With DFT (PBEsol), we obtain for matlockite-type BaFCl (P4/nmm) a lowest zone-center optical phonon frequency (negative if imaginary) of 81.64 cm^-1.
With DFT (LDA), we obtain for trigonal tellurium (P3₂21) (at 1.5 GPa) a lowest zone-center optical phonon frequency (negative if imaginary) of 79.24 cm^-1.
With DFT (PBEsol), we obtain for SrAlSn (P-6m2) a lowest zone-center optical phonon frequency (negative if imaginary) of -27.21 cm^-1.
Calculations on ordered AlAs₀.₅Sb₀.₅ (R3m) (-1% equibiaxial strain in (11-20)) with PET-OMAD-S (machine-learned potential) yield a lowest zone-center optical phonon frequency (negative if imaginary) of 56.11 cm^-1.
Calculations on WO3 (Pm-3m) (+2% biaxial strain in the (110) plane, other dimensions held) with DFT (PBEsol) yield a lowest zone-center optical phonon frequency (negative if imaginary) of -347.0 cm^-1.
With PET-OMat-S (machine-learned potential), we obtain for cubic lithium antimonide a lowest zone-center optical phonon frequency (negative if imaginary) of 160.7 cm^-1.
With DFT (LDA), we obtain for ordered Sn₀.₅Ge₀.₂₅Si₀.₂₅ (P-4m2) (at 6 GPa) a lowest zone-center optical phonon frequency (negative if imaginary) of 48.62 cm^-1.
With DFT (PBEsol), we obtain for Al₃NO₃ (R-3m) a lowest zone-center optical phonon frequency (negative if imaginary) of 225.4 cm^-1 and a direction-averaged optical dielectric constant of 3.642.
Calculations on ordered Ge₀.₁₂₅Si₀.₈₇₅ (Pm) (-1.2% uniaxial strain parallel to [001]) with Tersoff (force field) yield a lowest zone-center optical phonon frequency (negative if imaginary) of 136.0 cm^-1.
Calculations on PdMg₂ (Fm-3m) with EAM (force field) yield a lowest zone-center optical phonon frequency (negative if imaginary) of 210.4 cm^-1.
Calculations on CaBrCl (P2/m) (+2.4% biaxial strain in the (001) plane, other dimensions held) with DFT (PBEsol) yield a lowest zone-center optical phonon frequency (negative if imaginary) of 21.64 cm^-1, a direction-averaged optical dielectric constant of 2.992 and a directionally averaged long-wavelength refractive index of 1.730.
Calculations on Ga2ScN3 (P63mc) with PET-OMat-S (machine-learned potential) yield a lowest zone-center optical phonon frequency (negative if imaginary) of 51.96 cm^-1.
With MACE-MPA-0 (machine-learned potential), we obtain for BaSrZr2O6 (Pmm2) a lowest zone-center optical phonon frequency (negative if imaginary) of -90.83 cm^-1.
Calculations on CuAsBr₄ (C2/m) with PBE+D3(BJ) yield a lowest zone-center optical phonon frequency (negative if imaginary) of -41.05 cm^-1.
With DFT (PBEsol), we obtain for tantalum phosphide (I4₁md) (shear strain of +1.12% between the [100] and [001] directions) a lowest zone-center optical phonon frequency (negative if imaginary) of 143.8 cm^-1.
With PBE+D3(BJ), we obtain for Ba₃ZnP₂S (P4/mmm) (at 0.5 GPa) a lowest zone-center optical phonon frequency (negative if imaginary) of 25.42 cm^-1.
Calculations on ordered AlP₀.₅As₀.₅ (R3m) with DFT (PBEsol) yield a lowest zone-center optical phonon frequency (negative if imaginary) of 85.20 cm^-1 and a direction-averaged optical dielectric constant of 8.897.
Calculations on ordered Hf₀.₂₅Ti₀.₇₅Si₀.₅Ge₀.₅ (Pm) with PET-OMAD-S (machine-learned potential) yield a lowest zone-center optical phonon frequency (negative if imaginary) of 112.9 cm^-1.
With PBE+D3(BJ), we obtain for PtSeTe (P3m1) (at 1.5 GPa) a lowest zone-center optical phonon frequency (negative if imaginary) of 125.3 cm^-1.
With PET-OMat-S (machine-learned potential), we obtain for SnBi₂Se₄ (I-4m2) a lowest zone-center optical phonon frequency (negative if imaginary) of -79.04 cm^-1.
Calculations on ordered In₀.₅Ga₀.₅N (P3m1) (-1.5% uniaxial strain parallel to [1-100]) with MACE-MPA-0 (machine-learned potential) yield a lowest zone-center optical phonon frequency (negative if imaginary) of 99.79 cm^-1.
With DFT (LDA), we obtain for AgF (Pm-3m) (-1% biaxial strain in the (001) plane) a lowest zone-center optical phonon frequency (negative if imaginary) of 183.5 cm^-1.
With PET-OMat-S (machine-learned potential), we obtain for In₆AlSb₇ (Cm) a lowest zone-center optical phonon frequency (negative if imaginary) of 32.04 cm^-1.
Calculations on alpha-titanium (P6₃/mmc) with DFT (LDA) yield a lowest zone-center optical phonon frequency (negative if imaginary) of 100.8 cm^-1.
Calculations on NaLuSe2 (R-3m) with optB88-vdW yield a lowest zone-center optical phonon frequency (negative if imaginary) of 106.3 cm^-1.
With SevenNet-l3i5 (machine-learned potential), we obtain for Au3PdCu4Sn4 (Amm2) a lowest zone-center optical phonon frequency (negative if imaginary) of 27.00 cm^-1.
With PET-MAD-S 1.6+D3(BJ) (machine-learned potential), we obtain for Zn2SeTe (P-4m2) (+2% uniaxial strain along [110]) a lowest zone-center optical phonon frequency (negative if imaginary) of 66.56 cm^-1.
Calculations on petedunnite (CaZnSi2O6) (C2/c) with DFT (LDA) yield a lowest zone-center optical phonon frequency (negative if imaginary) of 111.4 cm^-1, a direction-averaged optical dielectric constant of 3.303 and a directionally averaged long-wavelength refractive index of 1.817. When it is measured, the refractive index is 1.72 (powder, at 589 nm, middle principal value, optical microscopy).
Calculations on TaW (Cmmm) (+3% uniaxial strain along [100], other dimensions held) with DFT (PBEsol) yield a lowest zone-center optical phonon frequency (negative if imaginary) of 136.8 cm^-1.
Calculations on ordered Sn₀.₅Si₀.₅O₂ (P2₁) with SevenNet-l3i5+D3(BJ) (machine-learned potential) yield a lowest zone-center optical phonon frequency (negative if imaginary) of 73.55 cm^-1.
With DFT (r2SCAN), we obtain for L10 iron platinum (P4/mmm) a lowest zone-center optical phonon frequency (negative if imaginary) of 162.5 cm^-1.
With DFT (r2SCAN), we obtain for a sheet of CdPSe₃ (+4% in-plane biaxial strain) a lowest zone-center optical phonon frequency (negative if imaginary) of 27.33 cm^-1.